DFT results

## cubic SSiSr3 (Pm-3m)
PBEsol+SOC results
mean atomic volume: 33.7 A^3/atom

## chalcopyrite AgAlS2 (I-42d), +1.5% shear strain between [110] and [001]
DD-RSH-CAM results
calculated min. direct gap: 3.693 eV
observed: unstrained AgAlS2 (chalcopyrite, I-42d): band gap = 3.13 eV

## monoclinic Pb2SSe7Sn6 (Cm)
r2SCAN+rVV10 results
directionally averaged hole effective mass (harmonic mean): 0.179 m0

## HfTiTe4 (P-1)
r2SCAN+D3(BJ) results
average DOS within approximately ±0.4 eV of the Fermi level: 0.382 states/eV per atom
ΔE relative to the P2/m configuration: -1.168 meV/atom

## ZrMoSn2S8 (C2/m), +2.4% uniaxial strain along [100], other dimensions held
DFT-r2SCAN results
average DOS within approximately ±0.4 eV of the Fermi level: 0.436 states/eV per atom
energy relative to the unstrained structure: 3.427 meV/atom
uniaxial tensile stress (negative in compression): 2.104 GPa

## tetragonal BiCoO6Sr2 (I4/m)
DFT-r2SCAN results
remark: doubtful
mean atomic volume: 13.3 A^3/atom

## cubic double perovskite O6Pb2ScTa
DFT (LDA) results
remark: doubtful: it includes the strain energy of another functional's geometry
ΔEf: -2.72 eV atom⁻¹

## monoclinic tin (C2/m)
DFT-HSE06 results
calculated min. direct gap: 0.276 eV
observed: Sn (α, Fd-3m): band gap = 0.0 eV (300 K)

## monoclinic Fe2NS3 (C2/m), C2/m site ordering, fraction of unlike pairs = 0%
BEEF-vdW results
remark: doubtful: it includes the strain energy of another functional's geometry
ΔE relative to the Pm configuration: -7.665 meV/atom

## tetragonal Al2Ga5Sb7 (I-4m2), uniaxially strained by +2.4% along [001]
DFT-r2SCAN results
me*: 0.04 m0

## rhombohedral P3RbZn4 (R-3m)
DFT-r2SCAN results
mean atomic volume: 20.6 A^3/atom
observed: P3RbZn4 (P4/mmm): volume = 20.74 Å³/atom (200 K, diffraction)

## monoclinic AgCo3Sn3 (Cm)
BEEF-vdW results
magnetization M: 0.28 μB per atom

## rhombohedral Ba6Mn2N6O (R-3)
PET-OMat-S (machine-learned potential) results
mean atomic volume: 21.6 A^3/atom

## CrB-type YSi (Cmcm)
DFT-PBEsol results
polycrystalline shear wave velocity: 3.848 km s⁻¹
ΘD (elastic): 458.6 K

## orthorhombic Ga2MnO8Sb (Cmmm), under 20 GPa
HSEsol results
magnetization M: 0.17 μB per atom

## CuMnO2 (P-1), +1% uniaxial strain along [100]
PBEsol+DMFT results
maximum long-time d-shell magnetic moment in the paramagnetic phase: 3.917 μ_B
largest instantaneous d-shell magnetic moment: 3.991 μ_B

## cubic AuNb3 (Pm-3n), (111) plane strained biaxially by +3%
PBEsol+SOC results
average DOS within approximately ±0.2 eV of the Fermi level: 1.393 states/eV per atom

## Cu5Zn4In (P4/mmm), +1.6% uniaxial strain along [110], other dimensions held
r2SCAN-L results
average DOS within approximately ±0.2 eV of the Fermi level: 0.233 states/eV per atom

## orthorhombic Cd4HgMgSe4Te2 (Pmm2), under 6 GPa
PET-OMat-S (machine-learned potential) results
mean atomic volume: 28.3 A^3/atom

## monoclinic Si5Sn (P2/c)
DFT-PBEsol results
minimum optical phonon frequency ω_min at the Γ point (imaginary modes negative): 77.14 1/cm

## monoclinic Cd2PbRb2Se4 (C2/m), under 6 GPa
TASK results
calculated min. direct gap: 2.906 eV

## Ti6AlGaN2 (Amm2)
DFT (LDA) results
remark: doubtful: it includes the strain energy of another functional's geometry
ΔEf: -1.32 eV atom⁻¹

## monoclinic CoCuInSb (P2/m)
WC results
average DOS within approximately ±0.2 eV of the Fermi level: 0.546 states/eV per atom

## pyrochlore Bi2Sn2O7 (Fd-3m), +2% uniaxial strain along [110], other dimensions held
DFT-HSE06 results
calculated min. direct gap: 4.139 eV
median photon energy of the optical transitions: 7.238 eV